DFT results

Formula  Space group  System  Method  Result  experiment
Ag (silver)  Im-3m  under uniaxial strain of +1.2% in the [001] direction  SCC-DFTB (tight binding)  atomic volume 19.2 Å^3/atom  unstrained Ag (Fm-3m): volume = 16.87 Å³/atom (diffraction)
Ta4N5  I4/m  -3% uniaxial strain along [100]  DFT-r2SCAN  cell length c 4.292 Å; density ρ 13.29 g cm⁻³; nearest-neighbor distance averaged over all atoms 2.094 Å; minimum first-shell distance around Ta 2.040 Å; d_max from Ta to its first coordination shell 2.206 Å; mean strain normal to the load axis 0.636 %  unstrained Ta4N5 (tetragonal, I4/m): a = 6.84, c = 4.241 Å
YHf2Al4 intermetallic  I4/mmm  (001)-plane biaxial strain: +1.6%, cell clamped out of plane  BEEF-vdW  energy relative to the unstrained structure 7.400 meV/atom; mean in-plane stress σ∥ (positive = tensile) 3.588 GPa  -
W2MoVTe8  P3m1  +1.5% biaxial strain in the (0001) plane  DFT-HSE06  highest spin magnetic moment among all atomic sites 1.475 μ_B  -